Calculated properties

Task: estimate the PET-OMat-S (machine-learned potential) result for ilmenite NaSbO3 (space group R-3).
Answer: cell volume per atom 13.6 Å^3/atom
Experiment gives it a volume of 12.92 Å³/atom (diffraction).

Q: What does GGA-PBEsol give for As1 Ga4 N2 P1 (space group #121) (biaxial ε∥ = +2%, (110) plane)?
A: The elastic strain energy is 7.955 meV/atom and the average in-plane normal stress (+ tensile, − compressive) is 3.898 GPa.

Q: What does GGA-PBEsol give for Ge1 La1 Pt2 Sn1 (space group #25) (uniaxial strain ε = +1.5% along [001])?
A: The D(E) averaged from about 0.2 eV below to about 0.2 eV above EF is 0.591 states/eV per atom.

Q: What does GGA-PBE give for ZnSiO3 ilmenite?
A: The harmonic average of the effective mass of holes over crystal directions is 2.241 mₑ.

Q: What does AM05 give for Na1 O1 (space group #194) (remark: doubtful)?
A: The D(E) averaged from about 0.4 eV below to about 0.4 eV above EF is 1.782 states/eV per atom.

Q: What does r²SCAN give for β-MnO2 (space group #136) (-1.5% biaxial (001) strain at constant perpendicular cell length)?
A: The net magnetization is 0.00 μB/atom.

Task: estimate the LDA (VWN) result for Co7 Fe8 Ni1 (space group #123) (under 6 GPa pressure).
Answer: net magnetization 2.16 μB/atom

Task: estimate the GGA-PBEsol result for Ba1 O6 Pb1 Ti2 (space group #123) (using the BaPbHf2O6 cell parameters) (remark: doubtful).
Answer: electron effective mass 0.69 mₑ

Q: What does PBE+D3(BJ) give for ordered In0.25Ga0.75Se (space group #156) (uniaxial strain ε = -2.4% along [11-20])?
A: The elastic strain energy is 3.643 meV/atom and the σ (uniaxial, tension positive) is -1.931 GPa.

Task: estimate the MACE-MPA-0 (machine-learned potential) result for Co1 Fe1 Ni1 Pd1 (space group #47) (remark: without LO-TO splitting).
Answer: maximum zone-center phonon frequency (no LO-TO splitting) 235 cm^-1

Q: What does revTPSS give for α-Nb2C (space group #62) (biaxial ε∥ = +2.25%, (001) plane)?
A: The calculated electronic band gap is 0.00 eV.
Experiment gives unstrained NbC0.5 (alloy, orthorhombic) a band gap of 0 eV (a metal, no gap).

Q: What does GGA-PBE give for trigonal Se (space group P3121)?
A: The C33 is 72.72 GPa, the C44 is 13.84 GPa and the Poisson's ratio (Voigt–Reuss–Hill average) is 0.224.
In experiments on it, the C33 is 83.6 GPa (single crystal), the C44 is 14.9 GPa (hexagonal, single crystal, 300 K) and the Poisson's ratio is 0.27.

Task: estimate the LDA result for ordered Ga0.5Al0.5N (space group #156) (biaxial ε∥ = -1.2%, (0001) plane).
Answer: calculated min. direct gap 2.739 eV

Q: What does PET-MAD-S 1.6 (machine-learned potential) give for Al1 B4 Sb5 (space group #160)?
A: The Hill shear modulus is 57.27 GPa, the Young's modulus (Voigt–Reuss–Hill average) is 140.6 GPa, the C11 is 160.8 GPa, the C12 is 37.71 GPa, the C13 is 44.87 GPa and the C33 is 202.2 GPa.

Task: estimate the GGA-PBE result for Cu3 La1 Sn2 (space group #191).
Answer: volumetric mass density 7.673 g/cc, mean NN distance 2.794 angstrom, cell parameter a 5.829 angstrom, length of lattice vector c 4.170 angstrom and mean bond length between the Cu site and its 8 nearest neighbours 2.797 angstrom

Q: What does GGA-PBEsol give for Ba2 Hf1 O6 Pb1 (space group #123) (remark: doubtful)?
A: The electron effective mass is 0.27 mₑ.

Task: estimate the PBE+U result for K2Mn2Sn2O7 (space group P-31m).
Answer: cell volume per atom 15.3 Å^3/atom

Q: What does LDA give for Nb4ZrN5 (space group R-3m)?
A: The D(E) averaged from about 0.2 eV below to about 0.2 eV above EF is 0.432 states/eV per atom.

Task: estimate the GGA-PBE result for BaAu4As2 (space group R-3m).
Answer: cell volume per atom 22.8 Å^3/atom

Task: estimate the PET-MAD-S 1.6+D3(BJ) (machine-learned potential) result for In2PAs (space group P-4m2) (-1.2% biaxial strain in the (001) plane).
Answer: cell volume per atom 26.4 Å^3/atom

Q: What does GGA-PBE give for Hf2CSi (space group R-3m) (at 4 GPa)?
A: The D(E) averaged from about 0.2 eV below to about 0.2 eV above EF is 0.339 states/eV per atom.

Q: What does r2SCAN+D3(BJ) give for Al1 B3 N4 (space group #44) (under 3 GPa pressure)?
A: The longest Al–X distance (X = first-shell neighbor) is 1.686 angstrom and the dilatation ΔV/V is -6.716 %.

Task: estimate the PET-OMat-S (machine-learned potential) result for Cr1 Ni3 (space group #166) (-3.6% biaxial (0001) strain at constant perpendicular cell length).
Answer: elastic strain energy 52.34 meV/atom and average in-plane normal stress (+ tensile, − compressive) -23.55 GPa

Q: What does PET-OMat-S (machine-learned potential) give for 2H-SiC (B4-type starting model)?
A: The K0 is 209 GPa.
In experiments on SiC (zinc-blende (B3, 3C), F-43m), the bulk modulus is 221 GPa (powder, 300 K, in situ synchrotron XRD).